| formula | space group | case | method | remark | result | expt. |
|---|---|---|---|---|---|---|
| YSc2InN4 | #139 | at the lattice parameters of YSc2GaN4 | DFT (PBE) | - | computed smallest direct gap 0.585 eV | - |
| Na3Hg | Fm-3m | - | DFT (PBEsol) | without LO-TO splitting | maximum zone-center phonon frequency (no LO-TO splitting) 144 cm-1 | - |
| Cu2AuAl | #216 | - | SCAN | - | mean atomic volume 14 A^3/atom | - |
| GeSnS2Se2 | - | atomically thin sheet | PET-OMAD-S (machine-learned potential) | without LO-TO splitting | maximum zone-center phonon frequency (no LO-TO splitting) 340 cm-1 | - |
| Sr3ZrTi2O9 | #65 | ε_biax = -2.25% in the (001) plane, all other strains zero | DFT-LDA | - | computed smallest direct gap 2.458 eV | - |
| TaNbW2Se8 | P-6m2 | - | GFN1-xTB (tight binding) | - | mean atomic volume 18 A^3/atom | - |
| InAlPAs | P3m1 | on the lattice of InGaPAs | PBE+rVV10L | - | computed smallest direct gap 0.554 eV | - |
| ZnInGaTe4 | C2 | -1.5% biaxial strain in the (001) plane | r2SCAN meta-GGA | - | directionally averaged hole effective mass (harmonic mean) 0.240 m₀; E(ε) − E(0) 3.795 meV atom⁻¹; ⟨σ_∥⟩ (tension positive) -1.202 GPa | - |
| SiC | #8 | - | DFT (PBEsol) | doubtful: it includes the strain energy of another functional's geometry | ΔE_f 0.3 eV atom⁻¹ | SiC (phase not stated): formation enthalpy = -66.98 kJ/mol (298 K) |
| TiTa | Cmmm | -2.4% uniaxial strain along [100] | DFT (PBEsol) | - | DOS at E_F 1.648 states/eV per atom; mean magnitude of the group velocity on the Fermi surface 3.804 10⁵ m/s; E(ε) − E(0) 2.429 meV atom⁻¹; uniaxial stress σ (positive in tension) -2.097 GPa | - |
| MnCoNi6 | R-3m | at 4 GPa | MEAM (force field) | - | mean atomic volume 11 A^3/atom | - |
| Nb2MoWFe8 | #156 | - | PET-OMat-S (machine-learned potential) | - | arithmetic mean of the Voigt and Reuss shear moduli 87.19 GPa; modulus of elasticity (Hill average) 220.6 GPa; C11 278.7 GPa; C12 90.81 GPa; C13 96.93 GPa; C33 281.6 GPa | - |
| GeSiO4 | #150 | - | SCAN | - | m_e* 0.57 m₀ | - |
| TiVO4 | #65 | under biaxial strain of -0.8% in the (100) plane | DFT (PBEsol) | - | net spin moment 0.2 μB/atom | - |
| InNbO4 | #65 | - | CHGNet 0.3.0 (machine-learned potential) | - | mean atomic volume 13 A^3/atom | InNbO4 (P2/c): volume = 11.96 Å³/atom (diffraction) |
| Sn6S5Se | #38 | - | rev-vdW-DF2 | doubtful: the gap is so narrow that the bands may be inverted | directionally averaged hole effective mass (harmonic mean) 0.106 m₀ | - |